First-principles data

| crystal | symmetry | case | method | result | observed |
|---|---|---|---|---|---|
| Pb₂SnTiO₆ | P4/mmm, No. 123 | at 12 gigapascals | GGA-PBEsol | lattice constant a 5.533 Å; lattice constant c 3.932 Å; density 9.338 g/cm³; mean distance to the nearest neighbour 2.096 Å | - |
| M'-type yttrium orthotantalate | - | (100)-plane biaxial strain: -1% | PET-MAD-S 1.6+D3(BJ) (machine-learned potential) | volume 12 Å³ per atom | unstrained YTaO4 (P2/c): volume = 12.25 Å³/atom (diffraction) |
| zirconium(IV) molybdate | - | ultrathin sheet | DFT-LDA | electron affinity 5.8 eV | - |
| CrN | I4/mmm | +2.4% biaxial strain in the (001) plane | r²SCAN | magnetic moment 0.0 μB per atom | - |